First-principles data

Ge2Bi3SbTe8 (space group Pm) was studied in GLLB-SC, where its theoretical band gap equals 0.85 eV.
Within GGA-PBEsol, the ordered Sb₂Te₂.₅Se₀.₅(010) surface (space group Cm) (8.5 Å film) is found to have a theoretical band gap of 0.77 eV.
Within GGA-PBEsol, the ordered Cd₀.₅Zn₀.₅S(112̄0) surface (space group R3m) (3.9 Å film) is found to have a theoretical band gap of 2.38 eV.
Na₂Te (space group Fm3̄m) was studied in HSE06@PBE, where its theoretical band gap equals 2.74 eV.
Within LDA, HfOSe₇Ta₃ (space group Pmm2) is found to have a theoretical band gap of 0.00 eV.
AlGaAsSb (space group Pm) was studied in GGA-PBEsol, where its theoretical band gap equals 0.00 eV.
Within HSE06@PBE, GeN₄Si₂ (space group P2₁/m) is found to have a theoretical band gap of 5.22 eV.
Cd₄HgMgS₅Se (space group Cm) was studied in PBE0@PBE, where its theoretical band gap equals 2.62 eV.
the ordered Ge₀.₅SiSn₀.₅C(112̄0) surface (space group P3m1) (5.2 Å film) was studied in GGA-PBE (remark: doubtful: the gap is so narrow that the bands may be crossed or inverted), where its theoretical band gap equals 0.06 eV.
Within RPBE, the ordered InAs₀.₅Sb₀.₅(112̄0) surface (space group P3m1) (6.7 Å film) is found to have a theoretical band gap of 0.77 eV. Experimentally, InAs0.5Sb0.5 (alloy, zinc blende, F-43m) has a band gap of 0.11 eV (film, 5 K, magneto-infrared transmission).
Within r²SCAN+rVV10, O₄PbSn₃ (space group Pmm2) is found to have a theoretical band gap of 0.39 eV.
Within GGA-PBEsol, the ε-NTi₂(001) surface (space group P4₂/mnm) (6.0 Å film) is found to have a theoretical band gap of 0.00 eV.
Within LDA, ordered Sn₀.₅Si₀.₅Ge₂N₄ (space group C2/m) is found to have a theoretical band gap of 1.87 eV.
Within GGA-PBEsol, the cuprite Cu₂O(111) surface (9.7 Å film) is found to have a theoretical band gap of 0.53 eV. Experiment gives bulk Cu2O (cuprite, Pn-3m) a band gap of 2.17 eV.
the ordered AlP₀.₅As₀.₅(112̄0) surface (space group R3m) (13.8 Å film) was studied in HSE, where its theoretical band gap equals 1.55 eV.
ordered Ge₀.₂₅Si₀.₇₅O₂ (space group C2) was studied in GGA-PBEsol, where its theoretical band gap equals 4.77 eV.